face-centered cubic Zr / PBE / density of states within about 0.2 eV of the Fermi level: 1.505 states/eV per atom / mean Fermi velocity: 4.811 10⁵ m/s
Al$_{3}$CuAg in Cm, under uniaxial strain of +2.4% in the [100] direction, other dimensions fixed / LDA / density of states within about 0.2 eV of the Fermi level: 0.323 states/eV per atom / energy relative to the unstrained cell: 4.446 meV/atom / uniaxial stress, positive in tension: 3.728 GPa
NiAs-type MnSe in P6$_{3}$/mmc, +1% uniaxial deformation along [1-100] / r²SCAN / calculated smallest direct gap: 1.607 eV; vs expt.: MnSe (F-43m): band gap = 3.4 eV (film)
Zn$_{4}$GeSiO$_{8}$ in P3m1 / PBEsol / lattice constant a: 5.986 Å / lattice constant c: 4.935 Å / density: 5.316 g/cm³ / mean distance to the nearest neighbour: 1.816 Å
Nb$_{2}$VCN$_{2}$ in P-6m2, at the lattice parameters of TaNb$_{2}$CN$_{2}$ / r²SCAN / mean distance to the nearest neighbour: 2.212 Å / mean distance from the V site to its 6 nearest neighbours: 2.164 Å
GaAlN2 in Pmc21 / PBEsol (remark: without LO-TO splitting) / highest zone-center phonon frequency: 714 cm-1
BiAlSe3 in R-3c / PBEsol / volume: 23.1 Å³/atom
Ge$_{3}$Sb$_{4}$ in P6$_{3}$/m / r²SCAN (remark: without LO-TO splitting) / highest zone-center phonon frequency: 222 cm-1
Al$_{3}$Cu$_{2}$Ag in P2/m, [100], [010] shear strain component = +0.75% / PET-OMat-S (machine-learned potential) / energy relative to the unstrained cell: 0.082 meV/atom / shear stress: 0.264 GPa
Mo$_{2}$WTa$_{2}$ in Fmmm / LDA (VWN) / density of states within about 0.2 eV of the Fermi level: 0.544 states/eV per atom
Mn$_{4}$CuLiS$_{8}$ in F-43m / PBEsol / net magnetic moment: 0.71 μB/atom
SnPbGeSi in Pmm2, -1.5% biaxial strain in the (001) plane / PET-OMAD-S (machine-learned potential) / energy relative to the unstrained cell: 2.752 meV/atom / mean in-plane stress, positive in tension: -1.031 GPa
In4AlGaSe3S3 in Cm, +1% biaxial strain in the (001) plane / HSE06@PBE / calculated smallest direct gap: 1.931 eV
NbPb$_{2}$ScO$_{6}$ in Amm2, +2% biaxial strain parallel to (001) / MACE-MPA-0 (machine-learned potential) / energy relative to the unstrained cell: 8.053 meV/atom / mean in-plane stress, positive in tension: 4.308 GPa
Al$_{2}$LuLaO$_{6}$ in R32 / LDA / mean electron effective mass: 1.62 m_e
ordered W$_{0.5}$Mo$_{0.5}$S$_{2}$ in P-6m2, +1.5% uniaxial deformation along [0001] / r2SCAN+D3(BJ) / calculated band gap: 1.05 eV; vs expt.: unstrained W0.5Mo0.5S2 (alloy, P63/mmc): band gap = 1.4 eV (photoluminescence at ambient conditions)